First-principles data

We ran PET-OMAD-S (machine-learned potential) on Cs2NaPb3I9 in P-3m1 and found that its volume is 48.6 Å³/atom. We ran SevenNet-0 (machine-learned potential) on TiMn4Al8 in I4/mmm and found that its volume is 14.2 Å³/atom. We ran DFT (PBEsol) on LuScTa2O8 in P2 and found that its volume is 12.0 Å³/atom. We ran SevenNet-0 (machine-learned potential) on BaMnSb2 in I4/mmm (+0.75% uniaxial strain along [110]) and found that its volume is 31.1 Å³/atom. When unstrained BaMnSb2 (I4/mmm) is measured, the volume is 31.22 Å³/atom (diffraction). When LaLi2In in Fm-3m is calculated with DFT (PBEsol), the volume is 21.7 Å³/atom. When Pt3Fe in Cmmm is calculated with MEAM (force field), the volume is 14.2 Å³/atom. In the lab, Pt3Fe (Pm-3m) shows a volume of 14.42 Å³/atom (diffraction). We ran PET-OMat-S (machine-learned potential) on RuCo3GeSi3 in R3 (+1.5% biaxial strain in the (0001) plane) and found that its volume is 12.1 Å³/atom. When TaWS3Te in P3m1 is calculated with r²SCAN+rVV10, the volume is 20.5 Å³/atom. When FeMo2 in P-3m1 (P-3m1 order with 50% unlike pairs) is calculated with DFT (PBEsol), the volume is 14.0 Å³/atom. When HfTiV2O8 in C222 (-0.5% biaxial strain in the (010) plane) is calculated with DFT (PBEsol), the volume is 11.5 Å³/atom. When indium monotelluride (InTe) in R3m is calculated with SevenNet-l3i5+D3(BJ) (machine-learned potential), the volume is 34.9 Å³/atom. In the lab, InTe (Fm-3m) shows a volume of 29.22 Å³/atom (diffraction). We ran CHGNet 0.3.0 (machine-learned potential) on L10 NiFe in P4/mmm and found that its volume is 11.2 Å³/atom. Measurements on it find a volume of 11.49 Å³/atom (diffraction). We ran DFT (PBE) on silver chromium disulfide (AgCrS2) in R3m and found that its volume is 18.4 Å³/atom. Experimentally, AgCrS2 (R3m) has a volume of 18.11 Å³/atom (diffraction). When RuPt4 in I4/mmm (-1.5% biaxial strain in the (001) plane) is calculated with SevenNet-0 (machine-learned potential), the volume is 15.3 Å³/atom. When Pb4As in I4/mmm is calculated with DFT (PBEsol), the volume is 28.0 Å³/atom. We ran PET-OMAD-S (machine-learned potential) on TiTaNbRu3 in Amm2 (-2.4% biaxial strain in the (010) plane) and found that its volume is 14.7 Å³/atom. When Mo3WTe8 in Imm2 (+2% biaxial strain in the (010) plane) is calculated with rev-vdW-DF2, the volume is 26.1 Å³/atom. We ran PBE+D3(BJ) on zirconium disulfide (ZrS2) in P63/mmc and found that its volume is 21.6 Å³/atom. We ran DFT (PBEsol) on MgZn6O7 in C2/m (-1.2% uniaxial strain along [010]) and found that its volume is 9.7 Å³/atom. When HfZrTiN3 in P3m1 (+0.8% uniaxial strain along [11-20]) is calculated with DFT (PBEsol), the volume is 10.9 Å³/atom. We ran PET-MAD-S 1.6 (machine-learned potential) on In3GaTe2Se2 in F222 (-1% uniaxial strain along [001]) and found that its volume is 29.7 Å³/atom. We ran RPBE on Pb2TiMnO6 in P4/mmm and found that its volume is 12.4 Å³/atom. When Cu3Au-type MnZn3 is calculated with PET-OMat-S (machine-learned potential) (remark: not the ground state), the volume is 12.9 Å³/atom. In the lab, MnZn3 (Pm-3m) shows a volume of 14.38 Å³/atom (diffraction). We ran DFT (PBEsol) on HfTiN2 in Pmmn (+1.5% biaxial strain in the (001) plane) and found that its volume is 10.6 Å³/atom.